Computed values

Calculations on V3Ga [P6_3/mmc, No. 194] with SevenNet-0 (machine-learned potential) (remark: without LO-TO splitting) yield a top zone-centre optical mode of 203 cm⁻¹.
With PET-OMat-S (machine-learned potential), we obtain for Fe2PtNi5 [Pmm2] (remark: without LO-TO splitting) a top zone-centre optical mode of 270 cm⁻¹.
Calculations on Hf3Ta2Al3 [P6_3/mcm, No. 193] with MACE-MPA-0 (machine-learned potential) (remark: without LO-TO splitting) yield a top zone-centre optical mode of 295 cm⁻¹.
With rigid-ion Morse (force field), we obtain for ordered BaZr0.5Ti0.5O3 [P4mm, No. 99] (-3% biaxial strain parallel to (110)) (remark: doubtful; without LO-TO splitting) a top zone-centre optical mode of 1044 cm⁻¹.
With DFT (PBE), we obtain for VSiC2 [P6_3mc, No. 186] (remark: without LO-TO splitting) a top zone-centre optical mode of 753 cm⁻¹.
With r2SCAN+rVV10, we obtain for ordered PbZr0.5Ti0.5O3 [P4/mmm, No. 123] (remark: without LO-TO splitting) a top zone-centre optical mode of 767 cm⁻¹.
Calculations on tetragonal ZrO2 (+1% strain applied along the [110] axis) with PET-OMat-S (machine-learned potential) (remark: without LO-TO splitting) yield a top zone-centre optical mode of 613 cm⁻¹. Experiment gives unstrained ZrO2 (tetragonal, P42/nmc) a highest zone-centre phonon of 648 cm⁻¹ (powder, Raman spectroscopy).
Calculations on ordered Mg0.75Zn0.25O [Pm-3m, No. 221] (under 5 GPa pressure) with r2SCAN meta-GGA (remark: without LO-TO splitting) yield a top zone-centre optical mode of 552 cm⁻¹.
With DFT (PBE), we obtain for Mg2TlCd [F-43m, No. 216] (remark: without LO-TO splitting) a top zone-centre optical mode of 171 cm⁻¹.
Calculations on Pb2SeTe [P4/mmm] (+1.5% uniaxial strain along [110], other dimensions held) with GFN1-xTB (tight binding) (remark: without LO-TO splitting) yield a top zone-centre optical mode of 92 cm⁻¹.
Calculations on Hf4SSe6Te [Pm] with PET-MAD-S 1.6+D3(BJ) (machine-learned potential) (remark: without LO-TO splitting) yield a top zone-centre optical mode of 287 cm⁻¹.
With DFT-LDA, we obtain for GaSe [C2/m] (remark: doubtful: it relaxed to a cell whose proportions differ from the given one's by over 8%; without LO-TO splitting) a top zone-centre optical mode of 302 cm⁻¹. When GaSe (epsilon (2H) layered polytype, P-6m2) is measured, the highest zone-centre phonon is 307.1 cm⁻¹ (294 K, Raman scattering).
With DFT (PBE), we obtain for PtCuAl3 [P3m1, No. 156] (+1% biaxial strain parallel to (0001)) (remark: without LO-TO splitting) a top zone-centre optical mode of 363 cm⁻¹.
Calculations on MgPb [Pmma, No. 51] (+3% biaxial strain parallel to (001)) with DFT (PBE) (remark: without LO-TO splitting) yield a top zone-centre optical mode of 183 cm⁻¹.
Calculations on AlNb3 [Fm-3m, No. 225] with PET-MAD-S 1.6 (machine-learned potential) (remark: without LO-TO splitting) yield a top zone-centre optical mode of 298 cm⁻¹.
With DFT (PBE), we obtain for RuSi2 [Fm-3m, No. 225] (same cell size and shape as CoSi2) (remark: without LO-TO splitting) a top zone-centre optical mode of 382 cm⁻¹.
With MACE-MPA-0 (machine-learned potential), we obtain for YGa4N5 [C2/m, No. 12] (remark: without LO-TO splitting) a top zone-centre optical mode of 596 cm⁻¹.
With MACE-MPA-0 (machine-learned potential), we obtain for RbBiO2 [C2/c, No. 15] (remark: without LO-TO splitting) a top zone-centre optical mode of 520 cm⁻¹.
Calculations on Hf3W3Al2C4 [P3m1, No. 156] with PET-OMat-S (machine-learned potential) (remark: without LO-TO splitting) yield a top zone-centre optical mode of 613 cm⁻¹.
With PET-MAD-S 1.6 (machine-learned potential), we obtain for HfAgGe [I4/mmm, No. 139] (remark: without LO-TO splitting) a top zone-centre optical mode of 218 cm⁻¹.
Calculations on AlB2-type YSi2 (+2% biaxial strain parallel to (0001)) with PET-OMAD-S (machine-learned potential) (remark: without LO-TO splitting) yield a top zone-centre optical mode of 371 cm⁻¹.
Calculations on ordered Ta0.5Nb0.5P [Imm2, No. 44] with DFT (PBE) (remark: without LO-TO splitting) yield a top zone-centre optical mode of 390 cm⁻¹.
Calculations on ordered Ge0.125Si0.875 [Pm, No. 6] (uniaxially strained by +2.4% along [001], zero transverse strain) with r2SCAN meta-GGA (remark: without LO-TO splitting) yield a top zone-centre optical mode of 498 cm⁻¹.
Calculations on ScTaO4 [Cmmm, No. 65] with MACE-MPA-0+D3(BJ) (machine-learned potential) (remark: without LO-TO splitting) yield a top zone-centre optical mode of 793 cm⁻¹.